Simulation summary

* tetragonal Ag2GaSn (P4/mmm): SCAN+rVV10 near-Fermi-level density of states (DOS, window half-width ≈ 0.2 eV) 0.296 states/eV per atom, average v_F 12.42 10⁵ m/s
* tetragonal TiAl2Si (I-4m2): DFT (r2SCAN) near-Fermi-level density of states (DOS, window half-width ≈ 0.2 eV) 0.206 states/eV per atom, average v_F 3.009 10⁵ m/s, Drude plasma energy ħω_p averaged over directions 1.710 eV, ω_p (basal plane) 1.878 eV, Drude plasma frequency for light polarized along c 1.312 eV, (ρλ)_avg over directions 52.08 10⁻¹⁶ Ω m²
* cubic Mn3Si (Pm-3n): PBEsol+SOC near-Fermi-level density of states (DOS, window half-width ≈ 0.2 eV) 1.401 states/eV per atom, largest local spin magnetic moment μ_spin 0.545 μ_B, max. abs. orbital moment on a single atom 0.010 μ_B [measured: Mn3Si (Heusler type, Fm-3m): ordered moment 2 μB (for Mn, Mn I site, approximate)]
* tetragonal Ni2SnIn (P4/mmm): OFR2 near-Fermi-level density of states (DOS, window half-width ≈ 0.2 eV) 0.330 states/eV per atom, average v_F 7.072 10⁵ m/s
* tetragonal FeP2 (I4/mcm): DFT (LDA) near-Fermi-level density of states (DOS, window half-width ≈ 0.2 eV) 0.467 states/eV per atom
* Ti2Si (P4/nmm): DFT (LDA) near-Fermi-level density of states (DOS, window half-width ≈ 0.2 eV) 0.846 states/eV per atom
* VPdNi2Ge2 (P4mm), at 10 GPa: DFT (LDA) near-Fermi-level density of states (DOS, window half-width ≈ 0.2 eV) 0.868 states/eV per atom
* tetragonal Mg2ZrRh4Ge (P4/mmm): hybrid DFT (HSE06) near-Fermi-level density of states (DOS, window half-width ≈ 0.2 eV) 0.180 states/eV per atom, polycrystalline shear modulus in the Voigt-Reuss-Hill approximation 77.84 GPa, Hill Young's modulus E_H 203.4 GPa, elastic stiffness coefficient c11 274.7 GPa, elastic stiffness coefficient c12 112.7 GPa, elastic stiffness coefficient c13 138.6 GPa
* trigonal Lu2CuAl3 (P3m1), on the lattice of Y2CuAl3: SG4 near-Fermi-level density of states (DOS, window half-width ≈ 0.2 eV) 0.417 states/eV per atom
* tetragonal TiTa2Nb3 (P4/mmm): hybrid DFT (HSE06) near-Fermi-level density of states (DOS, window half-width ≈ 0.2 eV) 1.403 states/eV per atom
* TaNiSi (F-43m), +2% biaxial strain in the (001) plane, other dimensions held: r2SCAN+rVV10 near-Fermi-level density of states (DOS, window half-width ≈ 0.2 eV) 0.713 states/eV per atom, average v_F 3.883 10⁵ m/s, Drude plasma energy ħω_p averaged over directions 4.602 eV, ω_p (basal plane) 4.585 eV, Drude plasma frequency for light polarized along c 4.635 eV, (ρλ)_avg over directions 9.760 10⁻¹⁶ Ω m²
* orthorhombic V4WRu (Cmmm): DFT (PBEsol) near-Fermi-level density of states (DOS, window half-width ≈ 0.2 eV) 0.500 states/eV per atom, polycrystalline shear modulus in the Voigt-Reuss-Hill approximation 114.8 GPa, Hill Young's modulus E_H 298.4 GPa, VRH Poisson's ratio 0.300, speed of sound (longitudinal, polycrystalline) 6.291 km s⁻¹, speed of sound (shear waves, polycrystal) 3.365 km s⁻¹
* tetragonal CaRhCoP2 (I-4m2), +3% shear strain between [110] and [001]: DFT (LDA) near-Fermi-level density of states (DOS, window half-width ≈ 0.2 eV) 0.749 states/eV per atom, DOS spin polarization near E_F 3.27 %, largest local spin magnetic moment μ_spin 0.471 μ_B
* Cd4SnSb (P4/mmm), on the lattice of Mg4SnSb: revTPSS near-Fermi-level density of states (DOS, window half-width ≈ 0.2 eV) 0.364 states/eV per atom
* Ag2In2Se3S (Pm), +2% uniaxial strain along [010]: DFT (PBEsol) near-Fermi-level density of states (DOS, window half-width ≈ 0.2 eV) 0.052 states/eV per atom, energy difference ΔE with respect to the unstrained lattice 1.292 meV atom⁻¹, uniaxial stress σ (positive in tension) 0.813 GPa
* hexagonal Mo2Si2C (P63/mmc): r2SCAN+rVV10+SOC near-Fermi-level density of states (DOS, window half-width ≈ 0.2 eV) 0.442 states/eV per atom
* cubic MgZnSi (F-43m): DFT (PBEsol) near-Fermi-level density of states (DOS, window half-width ≈ 0.2 eV) 0.175 states/eV per atom, average v_F 7.583 10⁵ m/s, polycrystalline shear modulus in the Voigt-Reuss-Hill approximation 31.56 GPa, Hill Young's modulus E_H 82.42 GPa, elastic stiffness coefficient c11 104.4 GPa, elastic stiffness coefficient c12 54.00 GPa
* cubic AlAgCu4 (F-43m): DFT (PBEsol) near-Fermi-level density of states (DOS, window half-width ≈ 0.2 eV) 0.422 states/eV per atom
* V-phase Sc2AlSi2: DFT (LDA) (remark: doubtful) near-Fermi-level density of states (DOS, window half-width ≈ 0.2 eV) 0.329 states/eV per atom
* orthorhombic TaNb4Mo (Cmmm), +2% uniaxial strain along [100]: DFT (PBEsol) near-Fermi-level density of states (DOS, window half-width ≈ 0.2 eV) 1.202 states/eV per atom, energy difference ΔE with respect to the unstrained lattice 4.479 meV atom⁻¹, uniaxial stress σ (positive in tension) 4.112 GPa
* hexagonal ordered BaZnGe0.5Sn0.5 (P-6m2): HISS near-Fermi-level density of states (DOS, window half-width ≈ 0.2 eV) 0.189 states/eV per atom
* hexagonal CuScSn (P63mc): MS2 near-Fermi-level density of states (DOS, window half-width ≈ 0.2 eV) 0.186 states/eV per atom
* tetragonal VIr, +5.4% shear strain between [110] and [001]: optB88-vdW near-Fermi-level density of states (DOS, window half-width ≈ 0.2 eV) 1.141 states/eV per atom, average v_F 4.303 10⁵ m/s, energy difference ΔE with respect to the unstrained lattice 18.43 meV atom⁻¹, shearing stress (τ) 7.871 GPa
* tetragonal Mg4RhPd (P4/mmm): DFT (r2SCAN) near-Fermi-level density of states (DOS, window half-width ≈ 0.2 eV) 0.332 states/eV per atom
* orthorhombic CuZn2Al (Pmmn): DFT (LDA) near-Fermi-level density of states (DOS, window half-width ≈ 0.2 eV) 0.208 states/eV per atom
* orthorhombic Sr3Fe2O5 (Immm), at 4 GPa: vdW-DF-C09 near-Fermi-level density of states (DOS, window half-width ≈ 0.2 eV) 0.519 states/eV per atom, DOS spin polarization near E_F -63.84 %, largest local spin magnetic moment μ_spin 2.689 μ_B [measured: Sr3Fe2O5 (Immm) at ambient pressure: ordered moment 2.76 μB (for Fe, 1.4 K, neutron powder diffraction)]
* BaMg3La2 (P4/mmm), -4.5% uniaxial strain along [110], other dimensions held: DFT (LDA) near-Fermi-level density of states (DOS, window half-width ≈ 0.2 eV) 0.874 states/eV per atom, energy difference ΔE with respect to the unstrained lattice 14.38 meV atom⁻¹, uniaxial stress σ (positive in tension) -3.312 GPa
* rhombohedral VS2 (R3m): PBEsol+SOC near-Fermi-level density of states (DOS, window half-width ≈ 0.2 eV) 0.596 states/eV per atom, largest local spin magnetic moment μ_spin 0.687 μ_B, max. abs. orbital moment on a single atom 0.001 μ_B
* orthorhombic TaTi3Mo4 (Pmmm): DFT (PBEsol) near-Fermi-level density of states (DOS, window half-width ≈ 0.2 eV) 1.449 states/eV per atom, polycrystalline shear modulus in the Voigt-Reuss-Hill approximation 35.71 GPa, Hill Young's modulus E_H 101.1 GPa, VRH Poisson's ratio 0.415, speed of sound (longitudinal, polycrystalline) 5.106 km s⁻¹, speed of sound (shear waves, polycrystal) 1.945 km s⁻¹
* orthorhombic Ti3TaNi2 (Fmm2), on the lattice of Zr3TaNi2: DFT (PBEsol) near-Fermi-level density of states (DOS, window half-width ≈ 0.2 eV) 1.477 states/eV per atom, Drude plasma energy ħω_p averaged over directions 2.108 eV, (ρλ)_avg over directions 18.94 10⁻¹⁶ Ω m²
* trigonal Pt3Ag2Cu (P-3m1), +2% uniaxial strain along [11-20], other dimensions held: HSE12s near-Fermi-level density of states (DOS, window half-width ≈ 0.2 eV) 0.314 states/eV per atom, energy difference ΔE with respect to the unstrained lattice 5.549 meV atom⁻¹, uniaxial stress σ (positive in tension) 5.759 GPa
* cubic Sc2IrCu (Fm-3m), +0.8% biaxial strain in the (110) plane: revTPSS near-Fermi-level density of states (DOS, window half-width ≈ 0.2 eV) 0.601 states/eV per atom, average v_F 4.841 10⁵ m/s